DFT results

When Cu2InGaTe4 (alloy, I-42d) is measured, the band gap is 1.27 eV (film, optical absorption).
Q: What does r²SCAN give for Cu2InGaTe4 [I-4]?
A: The computed Eg is 0.60 eV.